[SOGGA] rhombohedral SnB2TiSe6 [R-3, No. 148]: formation enthalpy = -0.3 eV atom⁻¹
[PET-OMAD-S (machine-learned potential)] rhombohedral Zr3C2 [R3m, No. 160]: formation enthalpy = -0.8 eV atom⁻¹
[HSE06] Ba4SiP [P4/mmm]: DOS within ~0.2 eV of E_F = 0.553 states/eV per atom, shear modulus (VRH average) = 12.72 GPa, Hill Young's modulus E_H = 33.06 GPa, C11 = 44.10 GPa, C12 = 25.64 GPa, C13 = 12.76 GPa
[PET-MAD-S 1.6 (machine-learned potential)] monoclinic K4SeS5 [Cm, No. 8] (remark: without LO-TO splitting): top zone-centre optical mode = 449 1/cm
[HSE12] tetragonal AlK2H5 [P4/mmm, No. 123]: calculated bandgap energy = 3.6 eV
[AM05] rhombohedral GaVO3 [R-3, No. 148], keeping the VAlO3 lattice: calculated bandgap energy = 0.0 eV
[PBEsol] HfPb2GeO8 [Cmmm]: formation enthalpy = -1.7 eV atom⁻¹
[PBEsol] tetragonal HfLaMg6 [P4/mmm, No. 123] (remark: without LO-TO splitting): top zone-centre optical mode = 265 1/cm
[r²SCAN+rVV10] triclinic V2Mn3O8 [P-1, No. 2]: electron band mass = 2.24 m₀
[PBEsol] LaCuOSe [P4/nmm]: minimum optical phonon frequency ω_min at the Γ point (imaginary modes negative) = 57.39 1/cm
[GFN1-xTB (tight binding)] GeSi4 [I-4m2], at 1.5 GPa (remark: without LO-TO splitting): top zone-centre optical mode = 453 1/cm
[DD-PBE0] rhombohedral AlScMgO4 [R3m, No. 160]: calculated min. direct gap = 7.043 eV
[r²SCAN+D3(BJ)-ATM] Zn5In2S8 [I-4m2] (remark: doubtful: it includes the strain energy of another functional's geometry): formation enthalpy = -0.9 eV atom⁻¹
[PBEsol] monoclinic Al2In3Sc3N8 [P2/m, No. 10] (remark: doubtful): hole eff. mass (directional harmonic avg.) = 0.594 m₀
[rSCAN] rhombohedral CaBaTe2 [R3m, No. 160]: calculated bandgap energy = 1.9 eV
[M06-SX] monoclinic AlGa3PN3 [Pm, No. 6]: calculated bandgap energy = 0.7 eV
[r²SCAN+D4] rhombohedral CsBrF6 [R-3m, No. 166], biaxially strained by +2.25% in the (11-20) plane: energy difference ΔE with respect to the unstrained lattice = 1.369 meV per atom, average in-plane normal stress (+ tensile, − compressive) = 0.509 GPa
[LDA] cubic CuPd2Zn [Fm-3m, No. 225], biaxially strained by +0.8% in the (110) plane: DOS within ~0.2 eV of E_F = 0.175 states/eV per atom, mean Fermi speed = 9.478 10⁵ m/s
[PET-OMat-S (machine-learned potential)] cubic AlFeMn2 [F-43m, No. 216]: incompressibility = 124 GPa
[PBEsol] cubic Cu4PtHf [F-43m, No. 216]: ρ(300 K) = 20 micro-ohm cm
[GW (G0W0 from HSE06)] tetragonal PbMgCs2Te4 [I-42m, No. 121]: calculated min. direct gap = 1.866 eV
[r2SCAN] Ca2CuGa [Fm-3m]: calculated bandgap energy = 0.0 eV
[MS-PBEl] orthorhombic AuTa5 [Cmmm, No. 65]: DOS within ~0.2 eV of E_F = 0.850 states/eV per atom
[PBEsol] tetragonal Sn2Ni2BaO7 [I4/mmm, No. 139] (remark: not the ground state): incompressibility = 156 GPa
[PBEsol] tetragonal TiZr2HfO8 [P-42m, No. 111], biaxially strained by +1% in the (100) plane: minimum optical phonon frequency ω_min at the Γ point (imaginary modes negative) = 109.5 1/cm, average electronic part of the relative permittivity = 5.747, zero-frequency electronic refractive index (directional average) = 2.397
[HSE06] rhombohedral WNiF6 [R-3, No. 148] (remark: without LO-TO splitting): top zone-centre optical mode = 659 1/cm
[EAM (force field)] tetragonal PtMo2Ti3 [P4/mmm, No. 123]: minimum optical phonon frequency ω_min at the Γ point (imaginary modes negative) = 93.26 1/cm
[PBEsol0] bct Si [I4/mmm, No. 139]: calculated bandgap energy = 1.3 eV [experimental value: Si (diamond cubic, Fd-3m): band gap = 1.17 eV (0 K, literature experimental gap versus temperature)]
[mBJ] tetragonal GaInRbCsO4 [I-4, No. 82], under 6 GPa: calculated min. direct gap = 4.446 eV
[HSE12s] cubic GaNi4Lu [F-43m, No. 216]: DOS within ~0.2 eV of E_F = 0.530 states/eV per atom, shear modulus (VRH average) = 36.13 GPa, Hill Young's modulus E_H = 100.5 GPa, C11 = 200.9 GPa, C12 = 127.8 GPa, C44 = 35.87 GPa
[r2SCAN] tetragonal NbV3 [P4/mmm, No. 123]: ρλ perpendicular to the c-axis = 4.044 10⁻¹⁶ Ω m², ρλ along the c-axis = 3.776 10⁻¹⁶ Ω m²
[HSE06] tetragonal MoTa7 [P4/mmm, No. 123]: DOS within ~0.2 eV of E_F = 0.963 states/eV per atom